Calculated properties

W4SSe7 [P3m1], +2.4% biaxial strain in the (0001) plane by LDA => harmonic mean of the directional hole effective masses 0.892 m₀
SnSSe [R3m] by PBE+D3(BJ) => formation enthalpy -0.20 eV/atom
LaCN2Cl [P21/m] by PBEsol => minimum first-shell distance around La 2.528 angstrom, longest La–neighbour distance in the first coordination sphere 2.622 angstrom
Ru2GeSi [P21] by PET-OMAD-S (machine-learned potential) => mean atomic volume 13.5 Å^3/atom
magnesium cadmium selenide MgCdSe2 [I-42d] by PBEsol+D3 => calculated smallest direct gap 1.676 eV
hafnium zirconium chloride HfZrCl8 [P-1], -3.6% (100) biaxial strain, out-of-plane dimension fixed by PBE+D3(BJ) => ΔE vs. the undeformed cell 9.162 meV/atom, ⟨σ_∥⟩ (tension positive) -1.462 GPa
NiBaSTe [Pmm2], under an applied pressure of 2 GPa by PBEsol => longest Te–neighbour distance in the first coordination sphere 2.511 angstrom, relative change in volume ΔV/V_0 -3.471 %
lanthanum manganese cobalt silicide La2MnCoSi2 [P-4m2], +3.6% [110] uniaxial strain, lateral dimensions fixed by PBEsol => mean distance to the closest neighbouring atom 2.565 angstrom, minimum first-shell distance around Si 2.348 angstrom, longest Si–neighbour distance in the first coordination sphere 2.348 angstrom
K2LiOs2O6 [R-3] by r2SCAN => magnetic moment per atom 0.10 μB per atom
HfSiCSn [R3m] by r2SCAN => DOS within ~0.2 eV of E_F 0.512 states/eV per atom, average v_F 3.643 10⁵ m/s
GeSi3 [P3m1], uniaxial strain ε = +0.8% along [0001] by GW (G0W0@PBE) => calculated smallest direct gap 1.270 eV
In4Se3S [R3m], -0.8% biaxial strain in the (0001) plane by HSE06 => calculated smallest direct gap 0.915 eV
Co4PtNi2Al [R-3m] by EAM (force field) => Voigt–Reuss–Hill shear modulus 51.17 GPa, VRH Young's modulus 140.5 GPa, elastic modulus C11 300.3 GPa, elastic modulus C12 145.5 GPa, elastic modulus C13 112.0 GPa, elastic modulus C33 322.4 GPa
2H-carborundum, -1.2% isotropic strain within the (10-10) plane by PBE0@PBE => calculated smallest direct gap 5.676 eV; vs expt.: unstrained SiC (3C, F-43m): smallest direct gap 6.0 eV (298 K)
zirconium titanium vanadium nitride ZrTiVN3 [P-3m1], ordered, space group P-3m1, 0% unlike pairs by rev-vdW-DF2 (remark: doubtful: it includes the strain energy of another functional's geometry) => formation enthalpy -1.67 eV/atom
intermetallic Ba3Mg2Bi3 [P-4m2] by PET-OMAD-S (machine-learned potential) => mean atomic volume 37.8 Å^3/atom
CdZnSSe [Pmm2], +0.8% biaxial strain in the (001) plane by PBE => average electron effective mass 0.10 m₀
BiSbSeTe2, sheet by r2SCAN => calculated band gap 1.02 eV
Cu3Au-type Pt3Ni by PBE (remark: not the ground state) => ρ 18.36 g cm⁻³, mean distance to the closest neighbouring atom 2.741 angstrom, lattice parameter a 3.876 angstrom, mean distance d_avg of the 12 nearest atoms from the Ni site 2.741 angstrom
Ga3P2As [Imm2] by PBEsol => formation enthalpy -0.37 eV/atom
KScCo2O6 [P4/mmm] by PBEsol => lattice parameter a 5.388 angstrom, unit-cell edge length c 3.468 angstrom, ρ 4.914 g cm⁻³, mean distance to the closest neighbouring atom 1.971 angstrom
C2SiN4 [Imma] by MACE-MPA-0 (machine-learned potential) (remark: doubtful: it relaxed to a cell whose proportions differ from the given one's by over 8%) => formation enthalpy 0.54 eV/atom
wurtzite aluminium antimonide [P63mc], +2.25% (0001) biaxial strain, out-of-plane dimension fixed by PBE+D3 => average electron effective mass 0.15 m₀; vs expt.: unstrained AlSb (F-43m): electron mass 0.3 m_e (mean value)
CdTl2Se2O6 [R-3m], constrained to the K2CdSe2O6 lattice by r2SCAN (remark: doubtful) => average electron effective mass 0.67 m₀
Zr3Ti3C4 [P3m1] by PBE (remark: doubtful: it includes the strain energy of another functional's geometry) => formation enthalpy -0.70 eV/atom
CoPb2TeO6 [Fm-3m] by PBEsol (remark: not the ground state) => DOS within ~0.2 eV of E_F 0.731 states/eV per atom, spin polarisation near the Fermi level -98.34 %, maximum site-projected spin moment 2.515 μB; vs expt.: CoPb2TeO6 (monoclinic ordered double perovskite, P21/c): ordered moment 2.43 μB (for Co, 5 K, neutron powder diffraction)
magnesium cobalt oxide MgCoO2 [P3m1] by rigid-ion Morse (force field) (remark: not the ground state) => B_0 117 GPa
manganese bismuthide [P63/mmc], -1.2% isotropic strain within the (0001) plane by PBEsol => lattice parameter a 4.161 angstrom, unit-cell edge length c 5.693 angstrom, ρ 10.27 g cm⁻³, mean distance to the closest neighbouring atom 2.792 angstrom, minimum first-shell distance around Mn 2.792 angstrom, longest Mn–neighbour distance in the first coordination sphere 2.846 angstrom; vs expt.: unstrained MnBi (NiAs type, P63/mmc): a = 4.3, c = 6.1 Å; unstrained MnBi (NiAs type, P63/mmc): density 9040 kg/m³, or 9.04 g/cm³
yttrium sesquioxide [P21/m] by PBE => Voigt–Reuss–Hill shear modulus 39.10 GPa, VRH Young's modulus 107.1 GPa, ΔE relative to Ia-3 90.80 meV/atom, Poisson's ratio ν_H in the Hill approximation 0.369, polycrystalline longitudinal elastic wave velocity v_l 5.916 km/s; vs expt.: Y2O3 (Ia-3): shear modulus 67 GPa, Young's modulus 173 GPa, Poisson's ratio 0.3 (polycrystal, 99.99% dense, ultrasonic pulse-echo), longitudinal speed of sound 6.88 km/s (at room temperature, by a pulse-echo method, on a polycrystal)
scandium copper fluoride ScCuF4 [R-3m] by PET-MAD-S 1.6+D3(BJ) (machine-learned potential) (remark: without LO-TO splitting) => maximum zone-center phonon frequency (no LO-TO splitting) 483 cm-1
Pb2SeTe [P4/mmm], under an applied pressure of 1.5 GPa by HSE06 => calculated band gap 0.44 eV; vs expt.: PbSe0.5Te0.5 (alloy, Fm-3m) at ambient pressure: band gap 0.3 eV (300 K, optical gap)
wurtzite SiGe, uniaxial strain ε = +2.4% along [11-20] by PBEsol => lattice parameter a 3.918 angstrom, unit-cell edge length c 6.444 angstrom, ρ 3.848 g cm⁻³, mean distance to the closest neighbouring atom 2.403 angstrom, minimum first-shell distance around Si 2.403 angstrom, longest Si–neighbour distance in the first coordination sphere 2.423 angstrom